DFT results

1. BaMgF4 (barium magnesium tetrafluoride) (#36): G0W0 with spin-orbit coupling calculated band gap 11.55 eV [expt.: optical gap = 9.5 eV (absorption onset from transmission and excitation spectra)]
2. ThAsSe (#129): r²SCAN+rVV10 calculated band gap 0.00 eV [expt.: band gap = 0 eV (metallic, no gap)]
3. Cu2MgSiS4 (#121): hybrid DFT (HSE06) calculated band gap 2.98 eV [expt.: Cu2MgSiS4 (orthorhombic, Pmn21): band gap = 3.2 eV]
4. Ba2CoO3 (Immm): hybrid DFT (HSE06) calculated band gap 2.25 eV
5. MgBe2Te3 (#44): DD-r²SCANH with spin-orbit coupling calculated band gap 2.88 eV
6. Cs2PdAg2 (#71): DFT (r2SCAN) calculated band gap 0.00 eV
7. BaTi2O5 (C2): DD-r²SCANH with spin-orbit coupling calculated band gap 4.32 eV [expt.: optical gap = 3.4 eV (roughly, at an unstated temperature, from the optical absorption edge, on a single crystal)]
8. BaY3F11 (#2): DFT (r2SCAN) calculated band gap 7.99 eV
9. TaNbO5 (Pnma): hybrid DFT (HSE06) calculated band gap 3.94 eV
10. beta-lanthanum scandium borate (#155): hybrid DFT (HSE06) calculated band gap 6.39 eV
11. AgMgInSe3 (Cm): DD-r²SCANH with spin-orbit coupling calculated band gap 1.56 eV
12. spinel zinc gallium oxide: r²SCAN0 calculated band gap 5.73 eV
13. HgCd3Te4 (#215): hybrid DFT (HSE06) calculated band gap 1.12 eV [expt.: Cd0.75Hg0.25Te (alloy, F-43m): optical gap = 1.15 eV (film, electrodeposited as x = 0.72, annealed at 300 C with Hg loss, optical absorption)]
14. CsSmCdTe3 (Cmcm): DD-r²SCANH (remark: 4f levels left out) calculated band gap 2.59 eV
15. BaZr2O5 (#12): hybrid DFT (HSE06) calculated band gap 4.66 eV
16. Cu6Zn3As4S12 (#1): hybrid DFT (HSE06) calculated band gap 1.75 eV
17. La4AuTe3 (Pm-3m): hybrid DFT (HSE06) calculated band gap 0.00 eV